{"compound": "Ni2Sn3 intermetallic", "space_group": "No. 164", "method": "PET-OMat-S (machine-learned potential)", "V/N [Å³/atom]": 19}
{"compound": "CrFeCoRu intermetallic", "space_group": "No. 25", "system": "4 + 4 superlattice", "method": "PBEsol", "remark": "doubtful", "V/N [Å³/atom]": 11}
{"compound": "Ti6HfAl intermetallic", "space_group": "No. 164", "system": "2 + 2 superlattice", "method": "r²SCAN", "V/N [Å³/atom]": 18}
{"compound": "Ta3Fe2", "space_group": "I4/mmm", "method": "EAM (force field)", "V/N [Å³/atom]": 15}
{"compound": "vanadium aluminum indium carbide V4AlInC2", "space_group": "No. 164", "system": "2 + 2 superlattice", "method": "PBEsol", "V/N [Å³/atom]": 12}
{"compound": "Sc2TeSe", "space_group": "No. 160", "method": "PBEsol", "V/N [Å³/atom]": 22}
{"compound": "WZ GaAs", "experiment": "GaAs (F-43m): volume 22.59 Å³/atom (diffraction)", "method": "PBEsol", "V/N [Å³/atom]": 23}
{"compound": "Y6ZnCdN2", "space_group": "Pmma", "system": "2 + 2 superlattice", "method": "PET-OMat-S (machine-learned potential)", "V/N [Å³/atom]": 22}
{"compound": "CaMnO2", "space_group": "Pmmn", "system": "4 + 4 superlattice", "method": "SevenNet-0 (machine-learned potential)", "remark": "not the ground state", "V/N [Å³/atom]": 13}
{"compound": "Cs2NiRhS4", "space_group": "P2/m", "system": "1 + 1 superlattice", "method": "HSE06", "V/N [Å³/atom]": 22}
{"compound": "calcium cadmium zinc selenide Ca2CdZnSe4", "space_group": "No. 25", "method": "PET-MAD-S 1.6+D3(BJ) (machine-learned potential)", "V/N [Å³/atom]": 30}
{"compound": "FeCu3Se2S2", "space_group": "No. 35", "system": "1 + 1 superlattice", "method": "LDA", "V/N [Å³/atom]": 18}
{"compound": "Fe2Pd4CuAg", "space_group": "P4/mmm", "system": "2 + 2 superlattice", "method": "EAM (force field)", "V/N [Å³/atom]": 14}
{"compound": "Hf4PdCu intermetallic", "space_group": "No. 65", "method": "PBEsol", "V/N [Å³/atom]": 19}
{"compound": "niobium ruthenium silicide Nb5RuSi2", "space_group": "No. 115", "method": "MACE-MPA-0 (machine-learned potential)", "V/N [Å³/atom]": 16}
{"compound": "MnVRh2 intermetallic", "space_group": "No. 123", "system": "1 + 1 superlattice", "method": "PBEsol", "remark": "not the ground state", "V/N [Å³/atom]": 13}
{"compound": "Pb2H2O2ClBr", "space_group": "No. 156", "method": "SCAN", "V/N [Å³/atom]": 19}
{"compound": "CuSiAsTe", "space_group": "R3m", "method": "PET-OMat-S (machine-learned potential)", "V/N [Å³/atom]": 24}
{"compound": "antiperovskite SnSr3O", "method": "BEEF-vdW", "V/N [Å³/atom]": 28}
{"compound": "Sc3LaAs2P2", "space_group": "No. 35", "system": "2 + 2 superlattice", "method": "MACE-MPA-0 (machine-learned potential)", "V/N [Å³/atom]": 22}
{"compound": "Pd4AgAuSn2 intermetallic", "space_group": "No. 123", "system": "1 + 1 superlattice", "method": "PBEsol", "V/N [Å³/atom]": 16}
{"compound": "MoWRhCo intermetallic", "space_group": "No. 47", "system": "1 + 1 superlattice", "method": "HSE06", "V/N [Å³/atom]": 13}
{"compound": "Zr2Hf2S7Te", "space_group": "No. 8", "method": "rev-vdW-DF2", "V/N [Å³/atom]": 23}
{"compound": "Rb2CuAuC4", "space_group": "P4/mmm", "system": "2 + 2 superlattice", "method": "PET-MAD-S 1.6 (machine-learned potential)", "V/N [Å³/atom]": 26}
{"compound": "Al2CuLiSe2S2", "space_group": "No. 5", "system": "1 + 1 superlattice", "method": "PBEsol", "V/N [Å³/atom]": 20}
{"compound": "V2TaZrGeSi", "space_group": "No. 6", "system": "2 + 2 superlattice", "method": "r²SCAN", "V/N [Å³/atom]": 16}
{"compound": "zinc gallium oxide Zn2Ga2O5", "space_group": "No. 160", "method": "PBEsol", "V/N [Å³/atom]": 11}
{"compound": "lanthanum gold oxide LaAuO2", "space_group": "No. 13", "method": "PBEsol", "V/N [Å³/atom]": 18}
{"compound": "MnCo2Sn", "space_group": "Fm-3m", "experiment": "volume 13.57 Å³/atom (diffraction)", "method": "PBEsol", "V/N [Å³/atom]": 13}
{"compound": "Mg2NiAl intermetallic", "space_group": "No. 194", "method": "PBEsol", "V/N [Å³/atom]": 16}
{"compound": "Pb3SeSI2", "space_group": "Cm", "system": "1 + 1 superlattice", "method": "PBEsol", "V/N [Å³/atom]": 35}
{"compound": "AgAuNiRhMg4", "space_group": "No. 166", "system": "2 + 2 superlattice", "method": "PBEsol", "V/N [Å³/atom]": 16}